Formula, Symmetry, Case, Theory, Remark, Theoretical energy gap [eV], expt.
Ru2Co3Ni2, Cm, "(010) surface, 8.9 Å film", HSE06, -, 0.00, -
Y3Si, Pnma, "(010) surface, 4.5 Å film", HSE12s, -, 0.00, -
triclinic ZrHf5S2Se10, P1, -, vdW-DF-cx, -, 0.56, -
pyrite-type MgTe2, Pa-3, "(110) face, 9.9 Å film", HSE06@PBE, -, 1.79, -
tetragonal Mg4SeSTe2, I-4, -, PBEsol+D3, -, 2.46, -
tetragonal AlCuIrRu, P4mm, "(110) face, 8.1 Å film", LDA, -, 0.00, -
Nb4CrN5, I4/m, "(110) surface, 9.7 Å film", PBEsol, -, 0.00, -
trigonal BiCo2O6, P-31m, -, LDA, -, 0.00, -
PbSe, P63/mmc, "(11-20) surface, 8.4 Å film", BLYP, -, 0.79, "bulk PbSe (Fm-3m): band gap 0.27 eV (powder, diffuse reflectance)"
monoclinic Mo6WNb3, P2_1/m, -, HSE06, -, 0.00, -
monoclinic Zn4HgSeTe4, Cm, "(010) face, 8.6 Å film", HISS, -, 2.65, -
triclinic As2OS2, P1, "ultrathin sheet, 2 layers", rVV10, -, 1.54, -
K2NaBP2, C2/m, -, AM05, -, 1.85, -
L12 MnPd3, Pm-3m, -, PBEsol, -, 0.00, -
cubic NbTaSr2O6, Fm-3m, -, HSE06, -, 0.00, -
tetragonal CaKAs, P4/nmm, -, HSE06, -, 2.03, -
rhombohedral Ga3In2PSb4, R3m, "(11-20) face, 4.3 Å film", HSE12s+SOC, -, 1.69, -
monoclinic ReOF2, C2/m, "ultrathin sheet, 2 layers", HISS, -, 0.00, -
orthorhombic InSc2Mg, Pmmm, "(110) face, 5.2 Å film", HSE06, -, 0.00, -
trigonal Cu2YLiP2, P-3m1, -, HISS, -, 0.00, -
tetragonal VHfO4, I4_1md, -, PBEsol, -, 0.00, -
orthorhombic InMgLiO3, Imm2, "(010) face, 4.3 Å film", HSEsol, -, 3.47, -
tetragonal InTlAg2S4, I-4, -, M06-SX, -, 1.17, -
orthorhombic Al5Fe, Pmma, "(001) face, 6.9 Å film", LDA, -, 0.00, -
CdHg2Te3, Cc, -, HISS, -, 0.72, -
MnFe3Ni2, P4mm, "(110) surface, 8.0 Å film", BEEF-vdW, -, 0.00, -
hexagonal BaO, P6_3/mmc, "(10-10) face, 11.7 Å film", HSEsol, -, 2.67, bulk BaO (phase not stated): band gap 3.8 eV (123 to 303 K)
Pt2RhTi3, -, "(110) thin film, about 8 Å thick ({110} on the underlying tetragonal axes), with Ni for the outermost Pt", HISS, -, 0.00, -
InAuMgCa, -, "(110) thin film, about 12 Å thick (on the ordered crystal's own axes), with Zn for the outermost In", HSE06, -, 0.00, -
hexagonal AuSrAs, P-6m2, "(11-20) face, 8.8 Å film", MS-B86bl, doubtful: the gap is so narrow that the bands may be crossed or inverted, 0.06, -
tetragonal Ni2HoB2C, I4/mmm, -, PBEsol+SOC, -, 0.00, "band gap 0 eV (a metal, no gap)"
monoclinic FeAsP, P2/m, -, PBEsol, -, 0.16, -